Compound, Space group, System, Method, Volume [Å³/atom], observed
CsHgInI6, P312, -, PBEsol, 48, -
In3NiPd, No. 156, -, LDA, 18, -
As2Cd, No. 98, -, AM05, 25, -
LaPtSi3, No. 42, -, HISS, 18, -
Ta, Im-3m, -, SCAN, 18, volume 18.06 Å³/atom (diffraction)
In2Ni3Ti, No. 123, -, PBEsol, 14, -
cubic AsB, -, under 12 GPa pressure, r2SCAN, 13, AsB (F-43m) at ambient pressure: volume 13.63 Å³/atom (diffraction)
Zr3SnO, Pm-3m, -, SCAN+rVV10, 18, -
Ni2Si2Zr, No. 139, -, PBEsol, 13, volume 13.61 Å³/atom (diffraction)
PtS2Se2Sn, No. 6, under 6 GPa pressure, r2SCAN+D3(BJ), 20, -
Ta5W, No. 123, -, PBEsol, 17, -
WMo, R3, -, PET-MAD-S 1.6 (machine-learned potential), 16, -